Calculated properties

When Al substituting for Ge (site 5 of 7) in Ge7C5 (Cm) (1 in 21) is calculated with GFN1-xTB (tight binding), the DOS near E_F (about ±0.4 eV) is 0.102 states/eV per atom.
When CFe₂ScSi (Cmcm, #63) is calculated with DFT-r2SCAN, the lattice parameter a is 3.570 Å, the b is 10.21 Å, the lattice parameter c is 6.565 Å, the crystal density is 5.462 g/cm^3, the mean NN distance is 1.990 Å and the mean Si–neighbor distance (6 nearest neighbors) is 2.286 Å.
When a silicon atom occupying an arsenic lattice site in AsGa₄P₂Sb (P222₁, #17) (site fraction 1/4) is calculated with DFT-r2SCAN, the substitution energy E_sub is 1.55 eV.
When the (100) surface of MoPt3 (I4/mmm) (3.9 Å film) is calculated with DFT-r2SCAN, the DOS near E_F (about ±0.2 eV) is 1.017 states/eV per atom.
When Se substituting for Si in Ca3SiO (Imma) (1 in 6) is calculated with DFT-r2SCAN, the substitution energy E_sub is -0.68 eV.
We ran DFT-HSE06 on the (112̄0) surface of AgCo₂Cu (R3̄m, #166) (d_slab = 3.9 Å) and found that its net magnetic moment μ is 1.05 μB per atom.
We ran r2SCAN+rVV10 on a neutral cesium antisite on the potassium site in ordered Cs₁.₅K₀.₅S (P4̄m2, #115) (relative to the pure elements, supercell of 24 atoms) and found that its defect formation enthalpy ΔH_f is -0.15 eV.
We ran DFT-r2SCAN on MgO₆Si₂Zn (C2/c, #15) and found that its cell volume per atom is 10.9 Å³ per atom.
When a strontium atom occupying a tungsten lattice site in monoclinic MgO₄W (site fraction 1/8) is calculated with DFT-HSE06, the computed largest gap near E_F is 2.600 eV, the computed occupied-unoccupied gap is 2.600 eV, the net magnetic moment of the simulation cell (spin only) is 4 μB and the maximum local spin moment is 0.842 μB. In the lab, undoped MgO4W (wolframite, monoclinic, P2/c) shows a band gap of 4.06 eV.
We ran DFT-HSE06 on the (110) surface of Rh3NiGa2 (P4/mmm) (6.3 Å film) and found that its computed bandgap energy is 0.00 eV.
When a neutral vacant oxygen site (site 3 of 5) in Fe₉O₁₀ (P1̄, #2) (supercell size: 38 atoms) is calculated with DFT-r2SCAN (remark: not the ground state), the DOS near E_F (about ±0.4 eV) is 0.348 states/eV per atom, the electron spin polarization in an energy window around E_F is -98.76 %, the net magnetic moment of the simulation cell (spin only) is 74 μB and the maximum local spin moment is 3.788 μB.
When a (110) film of Ti4IrCu (about 8 Å thick, with Au for the outermost Cu) is calculated with DFT-r2SCAN, the net magnetic moment μ is 0.27 μB per atom.
When a neutral vacant zirconium site in a sheet of ClZr (supercell size: 36 atoms, chemical potential limit: Zr-rich) is calculated with DFT-PBEsol, the defect formation enthalpy ΔH_f is 2.96 eV.
We ran DFT-HSE06 on MgO₁₀V₄ (P1̄, #2) and found that its computed largest gap near E_F is 2.611 eV, its computed occupied-unoccupied gap is 2.611 eV and its maximum local spin moment is 0.798 μB.
We ran DFT-HSE06 on a selenium atom occupying an antimony lattice site in CdFRaSb (P4/nmm, #129) (site fraction 1/8) and found that its computed largest gap near E_F is 0.715 eV and its computed occupied-unoccupied gap is 0.000 eV.
We ran SCAN on ordered Ge₀.₅Si₆.₅C (Cm, #8) and found that its DOS near E_F (about ±0.4 eV) is 0.082 states/eV per atom.
When CsRbIn2O2 (Cm) is calculated with DFT-PBEsol, the cell volume per atom is 25.7 Å³ per atom.
When a cobalt atom occupying a zinc lattice site in zinc-blende SZn (site fraction 1/27) is calculated with PBEsol+U, the net magnetic moment of the simulation cell (spin only) is 2.998 μB and the maximum local spin moment is 2.549 μB.
When Ca₃Zn₄ (Immm, #71) is calculated with DFT-r2SCAN, the cell volume per atom is 24.3 Å³ per atom.
We ran r2SCAN+rVV10 on the (100) surface of AlBCu₂S₄ (I4̄, #82) (d_slab = 5.1 Å) (remark: doubtful: the cells may differ in a second way, such as a distortion that only some of them made, so their differences needn't come from the stated change) and found that its IP is 5.46 eV.
When the (100) surface of CdHg₄SSe₄ (I4̄m2, #119) (d_slab = 4.3 Å) is calculated with DFT (LDA) (remark: doubtful: it includes the strain energy of another functional's geometry), the surface energy is 0.28 J/m².
We ran vdW-DF-cx on the (10-10) surface of Ca3Bi2Sb (P63/mcm) (14.3 Å film) (remark: doubtful: it includes the strain energy of another functional's geometry) and found that its surface energy is 0.77 J/m².
We ran HSEsol on a sheet of Ca2MnI6 (P-31m) (2 layers) and found that its maximum local spin moment is 4.712 μB.
When a neutral Se-on-Co antisite in MnCo3Se4 (P-43m) (32-atom cell) is calculated with MS-B86bl, the DOS near E_F (about ±0.4 eV) is 0.705 states/eV per atom, the electron spin polarization in an energy window around E_F is 6.51 %, the net magnetic moment of the simulation cell (spin only) is 41.04 μB and the maximum local spin moment is 3.943 μB.